Simulation summary

According to r2SCAN meta-GGA, In5P4Sb [Cm] (+1% uniaxial strain along [100]) (remark: without LO-TO splitting) has an ω$_{max}$(Γ) of 326 cm-1. At the r2SCAN meta-GGA level, SrIrRhO$_{6}$ [P312, no. 149] (remark: without LO-TO splitting) shows an ω$_{max}$(Γ) of 690 cm-1. At the PET-OMat-S+D3(BJ) (machine-learned potential) level, In5P2As3 [Imm2] (remark: without LO-TO splitting) shows an ω$_{max}$(Γ) of 318 cm-1. At the r2SCAN meta-GGA level, MgGa2SiP4 [I-42m] (remark: without LO-TO splitting) shows an ω$_{max}$(Γ) of 472 cm-1. According to WC, hexagonal diamond Si [P6$_{3}$/mmc, no. 194] (-0.5% uniaxial strain along [0001]) (remark: without LO-TO splitting) has an ω$_{max}$(Γ) of 514 cm-1. In experiments on unstrained Si (4-layer polytype, P63/mmc), the highest zone-centre phonon is 516 cm⁻¹ (powder, Raman at room temperature). At the r2SCAN meta-GGA level, cubic MnZrF$_{6}$ (+0.5% biaxial strain in the (001) plane) (remark: without LO-TO splitting) shows an ω$_{max}$(Γ) of 633 cm-1. At the r2SCAN meta-GGA level, Ba$_{3}$SrHf$_{4}$O$_{12}$ [Amm2, no. 38] (+1.2% biaxial strain in the (001) plane) (remark: without LO-TO splitting) shows an ω$_{max}$(Γ) of 811 cm-1. At the DFT (PBEsol) level, NaAlNH [P6$_{3}$mc, no. 186] (remark: without LO-TO splitting) shows an ω$_{max}$(Γ) of 1606 cm-1.